First-principles data

Be1 Cd3 Te4 in I4̄2m by PET-OMAD-S (machine-learned potential) -> V/N 30.7 Å³/atom
B1 Ga3 P4 in P4̄m2, +2.25% biaxial strain in the (001) plane by DFT (PBEsol) -> V/N 18.2 Å³/atom
Gd1 S2 Tl1 in R3̄m by DFT (r2SCAN) -> V/N 26.8 Å³/atom
ordered Cd₀.₄Hg₀.₄Zn₀.₂S in Cm by vdW-DF2 -> V/N 27.2 Å³/atom
Mg2SnGe2O8 in C2/m by DFT (r2SCAN) -> V/N 10.9 Å³/atom
trirubidium phosphide in P6₃/mmc by DFT (PBEsol) -> V/N 39.2 Å³/atom
L10 AuCu in P4/mmm, -2% uniaxial strain along [100] by PET-OMAD-S (machine-learned potential) -> V/N 14.1 Å³/atom; vs measured: unstrained AuCu (P4/mmm): volume = 14.39 Å³/atom (diffraction)
Ge1 Pb5 Sn2 in Cmm2, +2% biaxial strain in the (001) plane by DFT (r2SCAN) -> V/N 38.2 Å³/atom